Simulation summary

We ran PBE+D3(BJ) on HfPtS$_4$ [P2/m] (-3.6% biaxial strain in the (100) plane, other dimensions held) (remark: without LO-TO splitting) and found that its highest optical phonon frequency at Γ is 368 cm^-1.

We ran SevenNet-0 (machine-learned potential) on Zr$_2$TiC [P6$_3$/mmc] (remark: without LO-TO splitting) and found that its highest optical phonon frequency at Γ is 536 cm^-1.

We ran rev-vdW-DF2 on InBr [Cmcm] (-1% uniaxial strain along [100]) (remark: without LO-TO splitting) and found that its highest optical phonon frequency at Γ is 93 cm^-1.

We ran MACE-MPA-0 (machine-learned potential) on ordered Na$_{0.5}$Li$_{0.5}$TaO$_3$ [R3] (remark: without LO-TO splitting) and found that its highest optical phonon frequency at Γ is 792 cm^-1.

When Fe$_2$Pt$_3$PdNi$_2$ [Pmm2] is calculated with EAM (force field) (remark: without LO-TO splitting), the highest optical phonon frequency at Γ is 251 cm^-1.

We ran r2SCAN on hexagonal WSi2 [P6222] (+2% biaxial strain in the (11-20) plane, other dimensions held) (remark: without LO-TO splitting) and found that its highest optical phonon frequency at Γ is 397 cm^-1. Experimentally, WSi2 (I4/mmm) has a highest zone-centre phonon of 450 cm⁻¹ (film, Raman scattering).

We ran PET-MAD-S 1.6 (machine-learned potential) on B$_3$PAs$_2$ [Imm2] (remark: without LO-TO splitting) and found that its highest optical phonon frequency at Γ is 756 cm^-1.

When GeSi$_2$ [Imm2] is calculated with r2SCAN (remark: without LO-TO splitting), the highest optical phonon frequency at Γ is 487 cm^-1.

We ran PBE on SnCuPF [P4/mmm] (remark: without LO-TO splitting) and found that its highest optical phonon frequency at Γ is 366 cm^-1.

We ran PBE on ordered AgI$_{0.75}$Cl$_{0.25}$ [Pm$\bar{3}$m] (remark: without LO-TO splitting) and found that its highest optical phonon frequency at Γ is 107 cm^-1.

When a sheet of MoSSe (+1% biaxial strain in its plane) is calculated with GFN1-xTB (tight binding) (remark: without LO-TO splitting), the highest optical phonon frequency at Γ is 368 cm^-1.

We ran r2SCAN on Nb$_2$S$_5$ [Pmmn] (remark: without LO-TO splitting) and found that its highest optical phonon frequency at Γ is 564 cm^-1.

When ordered Hf$_{0.5}$Zr$_{0.5}$O$_2$ [P$\bar{4}$m2] (+1.5% biaxial strain in the (001) plane, other dimensions held) is calculated with PET-OMat-S (machine-learned potential) (remark: without LO-TO splitting), the highest optical phonon frequency at Γ is 611 cm^-1.

When ZrSi$_5$C$_6$ [P3m1] is calculated with PBE (remark: without LO-TO splitting), the highest optical phonon frequency at Γ is 882 cm^-1.

We ran PBEsol on zinc-blende CdTe (remark: without LO-TO splitting) and found that its highest optical phonon frequency at Γ is 142 cm^-1. Measurements on it find a highest zone-centre phonon of 141 cm⁻¹ (Raman scattering).

When SrGa2Al2 [Imm2] is calculated with PET-MAD-S 1.6 (machine-learned potential) (remark: without LO-TO splitting), the highest optical phonon frequency at Γ is 331 cm^-1.

We ran MACE-MPA-0 (machine-learned potential) on CuS [P42/mmc] (remark: without LO-TO splitting) and found that its highest optical phonon frequency at Γ is 303 cm^-1. In experiments on CuS (P63/mmc), the highest zone-centre phonon is 475 cm⁻¹ (film, Raman spectroscopy).

When NbN [Fm$\bar{3}$m] is calculated with PBEsol (remark: without LO-TO splitting), the highest optical phonon frequency at Γ is 409 cm^-1.

We ran SevenNet-0 (machine-learned potential) on Ni$_3$B [R$\bar{3}$c] (remark: without LO-TO splitting) and found that its highest optical phonon frequency at Γ is 598 cm^-1.

We ran PBE+D4 on a 2D sheet of BiInSe$_3$ (remark: without LO-TO splitting) and found that its highest optical phonon frequency at Γ is 198 cm^-1.

We ran PBE on CsCl-type CoFe (-3% uniaxial strain along [110], other dimensions held) (remark: without LO-TO splitting) and found that its highest optical phonon frequency at Γ is 265 cm^-1.

We ran r2SCAN on ordered Ga$_{0.5}$Al$_{0.5}$P$_{0.5}$Sb$_{0.5}$ [Pmm2] (+2% biaxial strain in the (010) plane, other dimensions held) (remark: without LO-TO splitting) and found that its highest optical phonon frequency at Γ is 378 cm^-1.

We ran r2SCAN on InGa$_2$P$_3$ [I$\bar{4}$m2] (-3.6% uniaxial strain along [100]) (remark: without LO-TO splitting) and found that its highest optical phonon frequency at Γ is 375 cm^-1.

We ran PET-OMAD-S (machine-learned potential) on Ba$_2$LaSbS$_6$ [Fm$\bar{3}$m] (remark: without LO-TO splitting) and found that its highest optical phonon frequency at Γ is 402 cm^-1.

We ran PBEsol on LiPdCu [Imma] (remark: without LO-TO splitting) and found that its highest optical phonon frequency at Γ is 351 cm^-1.

We ran PBEsol on ordered Cd$_{0.5}$Zn$_{0.5}$S [P3m1] (-3% biaxial strain in the (11-20) plane, other dimensions held) (remark: without LO-TO splitting) and found that its highest optical phonon frequency at Γ is 357 cm^-1.

We ran r2SCAN+D3(BJ) on YBr [P$\bar{3}$m1] (remark: without LO-TO splitting) and found that its highest optical phonon frequency at Γ is 227 cm^-1.

When LaAg$_2$ [P6/mmm] (on the lattice of LaCu2) is calculated with PET-OMat-S (machine-learned potential) (remark: without LO-TO splitting), the highest optical phonon frequency at Γ is 260 cm^-1.

We ran GFN1-xTB (tight binding) on Al4P3As [Cm] (remark: without LO-TO splitting) and found that its highest optical phonon frequency at Γ is 395 cm^-1.

When C [Fd$\bar{3}$m] is calculated with GFN1-xTB (tight binding) (remark: without LO-TO splitting), the highest optical phonon frequency at Γ is 1320 cm^-1. Measurements on it find a highest zone-centre phonon of 1332 cm⁻¹ (diamond, single crystal, Raman).

We ran PET-OMat-S (machine-learned potential) on MnCd$_2$Al [Fm$\bar{3}$m] (remark: without LO-TO splitting) and found that its highest optical phonon frequency at Γ is 188 cm^-1.

We ran PBE on NiCuAl4 [P4/mmm] (remark: without LO-TO splitting) and found that its highest optical phonon frequency at Γ is 359 cm^-1.